Calculated properties

According to SevenNet-0 (machine-learned potential), MgCdS2 (magnesium cadmium sulfide) (P4/mmm, no. 123) has a minimum optical phonon frequency ω_min at the Γ point (imaginary modes negative) of 74.04 cm⁻¹.
At the GAM level, In3GaN2As2 (Cm, no. 8) shows a VRH shear modulus G of 37.66 GPa, an E_Hill of 94.81 GPa, a Poisson's ratio from the Hill-averaged bulk and shear moduli of 0.259, a Vickers hardness (empirical model) of 5.686 GPa, a longitudinal sound speed in the polycrystalline material of 4.496 km/s and a shear sound speed (polycrystalline) of 2.564 km/s.
At the PET-MAD-S 1.6 (machine-learned potential) level, ScIn2N3 (scandium indium nitride) (P3m1, no. 156) (under biaxial strain of +2% in the (0001) plane) shows an elastic strain energy of 9.998 meV/atom and an average in-plane stress (tensile positive) of 5.119 GPa.
At the MACE-MPA-0 (machine-learned potential) level, intermetallic WRh4 (I4/mmm, no. 139) shows a minimum optical phonon frequency ω_min at the Γ point (imaginary modes negative) of 92.37 cm⁻¹.
At the r2SCAN level, K3ClBr2 (P-3m1, no. 164) (under 0.5 GPa pressure) shows a low-frequency dielectric constant of 4.6.
At the PET-OMat-S (machine-learned potential) level, Y2CoAl3 (Cm) shows a VRH shear modulus G of 28.87 GPa, an E_Hill of 77.26 GPa, a Poisson's ratio from the Hill-averaged bulk and shear moduli of 0.338, a longitudinal sound speed in the polycrystalline material of 5.168 km/s, a shear sound speed (polycrystalline) of 2.555 km/s and a θD^el of 315.2 K.
According to r2SCAN, Sr4MgAsP7 (Cm) (remark: doubtful) has a hole conductivity effective mass (directional harmonic mean) of 0.907 mₑ.
At the SevenNet-l3i5 (machine-learned potential) level, Cu2Ga2O5 (copper gallium oxide) (R3m, no. 160) shows a mean atomic volume of 11.3 Å³/atom.
At the r2SCAN level, intermetallic HfZnCuAl (F-43m, no. 216) shows a room-temperature resistivity of 21.7 uOhm cm.
At the HSE06 level, Cs2AgRhCl6 (cesium silver rhodium chloride) (Fm-3m, no. 225) (fixed Cs2KRhCl6 cell) shows a theoretical electronic band gap of 2.30 eV.
At the optB88-vdW level, intermetallic Ag2AuCu2 (Cm, no. 8) (remark: doubtful: it includes the strain energy of another functional's geometry) shows an alloy formation enthalpy from the C2/m parent compounds Au3Cu2 and Ag3Cu2 of -22.55 meV/atom.
According to r2SCAN, intermetallic Sr5Mg (R32, no. 155) has a formation energy per atom of 0.07 eV/atom.
According to PBEsol, MgZnSi2Sb3P (P1, no. 1) (+1.6% [001] uniaxial strain) has a minimum optical phonon frequency ω_min at the Γ point (imaginary modes negative) of 53.06 cm⁻¹.
At the PBEsol level, wurtzite cadmium(II) selenide (P63mc, no. 186) shows a mean atomic volume of 28.1 Å³/atom. Experiment gives it a volume of 28.05 Å³/atom (diffraction).
At the r2SCAN level, AgAlSnTe2S2 (C2, no. 5) shows a formation energy per atom of -0.51 eV/atom.
At the PBEsol level, intermetallic NbAuAl2 (P4/mmm, no. 123) shows a formation energy per atom of -0.45 eV/atom.